PBEsol gives wurtzite AlN with Ca on 25% of the cation sites and Hf on 25% of the cation sites (stress-free, one quasi-random Al24Ca12Hf12N48 cell) (remark: not checked against measurements) an a-axis lattice parameter of 3.419 Å and a unit-cell parameter c of 5.127 Å.
PBEsol predicts that wurtzite Zn0.67Mg0.33O with Y on 8.33% of the cation sites and compensating vacancies on 4.17% of the cation sites (stress-free, one quasi-random Zn26Mg16Y4O48 cell) (remark: not checked against measurements) has an a-axis lattice parameter of 3.271 Å and a unit-cell parameter c of 5.183 Å.
r2SCAN predicts that a random diamond-cubic Si0.917Ge0.083 alloy has an a-axis lattice constant of 5.461 Å, a mean Ge-Ge bond distance of 2.437 Å, a ⟨d(Ge-Si)⟩ of 2.395 Å and a mean Si-Si bond distance of 2.359 Å.
r²SCAN+rVV10 predicts that the 8-formula-unit anatase TiO2 cell containing 1 Pb_Ti and 1 oxygen vacancy (V_O) (minimum-energy configuration among those tried, stress σ = 0, SG Cm, ideal anatase axes a ≤ b) (remark: not checked against measurements; the anatase cell is partly reconstructed) has a cell length a of 3.625 Å, a lattice parameter b of 3.829 Å, a c-axis length of 10.580 Å, a Vf.u. of 36.33 Å3 and a maximum deviation of the cell angles from 90° of 8.2 deg.
r2SCAN gives Ge/Ti co-substituted Pca2₁ ZrO2 (Ge on 3.12% of cation sites, Ti on 3.12% of cation sites) (no applied stress, one SQS realization with cell contents Zr30GeTiO64) (remark: not checked against measurements) an a-axis lattice parameter of 5.305 Å, a lattice constant b of 5.055 Å and a unit-cell parameter c of 5.083 Å.
r2SCAN predicts that ferroelectric Pca21-phase Hf0.75Zr0.25O2 with uncompensated V_O (3.12% of O sites) (no applied stress, one SQS realization with cell contents Hf24Zr8O62) (remark: not checked against measurements) has an a-axis lattice parameter of 5.255 Å, a lattice constant b of 5.041 Å and a unit-cell parameter c of 5.052 Å.
LDA predicts that wurtzite GaN with Be on 4.17% of the cation sites and Ti on 4.17% of the cation sites (stress-free, one quasi-random Ga44Be2Ti2N48 cell) (remark: not checked against measurements) has an a-axis lattice parameter of 3.144 Å and a unit-cell parameter c of 5.115 Å.
LDA predicts that layered hexagonal (held flat) GaN with Mg on 4.17% of the cation sites and Ti on 4.17% of the cation sites (stress-free, one quasi-random Ga44Mg2Ti2N48 cell) (remark: not checked against measurements) has an a-axis lattice parameter of 3.295 Å and a unit-cell parameter c of 4.628 Å.
r²SCAN+rVV10 predicts that Pca2₁ Hf0.5Zr0.5O2 with 6.25% Gd on cation sites, compensated by vacancies on 1.56% of O sites ((001) growth plane, -2% biaxial strain, disorder represented by a single quasi-random Hf15Zr15Gd2O63 supercell) (remark: not checked against measurements) has an a-axis lattice parameter of 5.163 Å, a lattice constant b of 4.957 Å and a unit-cell parameter c of 5.165 Å.
PBEsol predicts that Pca2₁ ZrO2 with 3.12% Sr on cation sites, compensated by vacancies on 1.56% of O sites ((111) growth plane, +1% biaxial strain, disorder represented by a single quasi-random Zr31SrO63 supercell) (remark: not checked against measurements) has an a-axis lattice parameter of 5.288 Å, a lattice constant b of 5.076 Å and a unit-cell parameter c of 5.109 Å.
Measurements on LiRhGa2 (Fm-3m) find a = 6 Å (single crystal, 295 K, single-crystal X-ray diffraction). PBEsol gives LiRhGa2 in Fm-3m an a-axis length of 5.988 Å.
r2SCAN gives a random zinc-blende Cd0.25Zn0.75Te alloy an a-axis lattice constant of 6.224 Å, a ⟨d(Cd-Te)⟩ of 2.813 Å and a ⟨d(Te-Zn)⟩ of 2.658 Å.